Simulation summary

Formula & Symmetry & Theory & r2SCAN E_g w/o SOC [eV] & measured \\
\hline
AlLiI4 & I-4 & r²SCAN & 4.04 & - \\
MgIn2SnAs4 & I-42m & r²SCAN & 0.66 & - \\
(NH4)2HPO3·H2O & P21/c & r²SCAN & 6.12 & - \\
Ta3Sr2KO10 & P4/mmm & r²SCAN & 2.60 & - \\
Na6HCl5 & C2/m & r²SCAN & 5.36 & - \\
BiLaBa2O6 & Fm-3m & r²SCAN & 2.93 & BiLaBa2O6 (C2/m): band gap 1.6 eV (optical absorption) \\
Cd3Rb2Br8 & C2/m & r²SCAN & 3.55 & - \\
AlCsSbH & R3m & r²SCAN & 2.09 & - \\